When MAX-phase Ti2GaN is calculated with r²SCAN, the mean atomic volume is 13.0 Å³/atom.

When Ba3IrN3 (space group P63/m, No. 176) is calculated with GGA-PBEsol, the mean atomic volume is 21.8 Å³/atom.

When zinc metavanadate (space group C2, No. 5) is calculated with r²SCAN+rVV10, the mean atomic volume is 15.1 Å³/atom.

When barium hexafluorotitanate (space group R-3m, No. 166) is calculated with r²SCAN, the mean atomic volume is 14.3 Å³/atom.

We ran r²SCAN on CaPd2Ge2 (space group I4/mmm) and found that its mean atomic volume is 18.8 Å³/atom.

We ran r²SCAN on SrTl3 (space group Pm-3m) and found that its mean atomic volume is 30.3 Å³/atom.

We ran r²SCAN on Tl2Pb2Ge2O7 (space group P-3m1, No. 164) and found that its mean atomic volume is 18.2 Å³/atom.

We ran HSE06 on Pb2ThO4 (space group I4/mmm, No. 139) and found that its mean atomic volume is 19.0 Å³/atom.

When CaY2Al2 (space group Pmmn, No. 59) is calculated with r²SCAN, the mean atomic volume is 29.3 Å³/atom.

We ran r²SCAN+rVV10 on PbNbS2 (space group P63/mmc, No. 194) and found that its mean atomic volume is 21.7 Å³/atom.

We ran r²SCAN on Lu4Nb2O11 (space group R32, No. 155) and found that its mean atomic volume is 14.2 Å³/atom.

When sodium orthoantimonate (space group P2/c, No. 13) is calculated with r²SCAN+rVV10, the mean atomic volume is 12.0 Å³/atom. In the lab, Na3SbO4 (P2/c) shows a volume of 12.21 Å³/atom (diffraction).